MoAl5 in R-3c, Zn-on-Mo substitution, dopant: Zn, 12.5% by vdW-DF3-opt1 -> D(E) averaged from about 0.4 eV below to about 0.4 eV above E_F 0.325 states/eV per atom
Sc3Pt2Ga3 (10-10) in P-62m, film thickness 18.3 Å by r²SCAN+SOC -> E_vac − E_F 3.69 eV
NdCuGa3 in I4mm by SOGGA -> D(E) averaged from about 0.2 eV below to about 0.2 eV above E_F 1.253 states/eV per atom, electron spin polarization in an energy window around E_F 74.98 %, maximum local spin moment 3.045 μB [lab value: ordered moment = 2.33 μB (single crystal, for Nd, 0.3 K, single-crystal neutron diffraction)]
MnGeS4 in C2/m, sheet, 1 layer by DFT-HSE06 (remark: doubtful) -> calculated bandgap energy 0.37 eV
V8Au (110) in I4/mmm, film thickness 12.5 Å by rev-vdW-DF2 -> D(E) averaged from about 0.2 eV below to about 0.2 eV above E_F 1.379 states/eV per atom
Sr3FeN3 in P63/m, neutral Li at an interstitial site, 28-atom host supercell by DFT-HSE06 -> D(E) averaged from about 0.4 eV below to about 0.4 eV above E_F 0.124 states/eV per atom, cell spin magnetic moment 0.008 μB, maximum local spin moment 2.586 μB
Au6Ag2In (100) in C2/m, film thickness 8.7 Å by DFT-r2SCAN -> ⟨d_NN⟩ 2.802 Å, z_max − z_min of the slab's atomic positions 7.210 Å, separation of the closest pair of atoms 2.761 Å
ZnHfO3 in R-3 by rMS-RPBEl -> volume 11.8 A^3/atom
RbLi2YCl6 in R-3, neutral Y self-interstitial, supercell size: 40 atoms, reference: pure elements by DFT-r2SCAN (remark: doubtful: it includes the strain energy of another functional's geometry) -> defect formation energy 2.28 eV
SrZrSe3 in Pnma, (010) surface, 5.9 Å film by vdW-DF-cx -> ionisation energy 5.76 eV
Hf2V3Fe (10-10) in P63/mmc, film thickness 8.9 Å by DFT-r2SCAN -> E_vac − E_F 3.61 eV
CdSnZn2Te4 in I-4, In-on-Cd substitution, 1 out of 4 by r²SCAN+rVV10 (remark: doubtful: it includes the strain energy of another functional's geometry) -> substitution energy 0.80 eV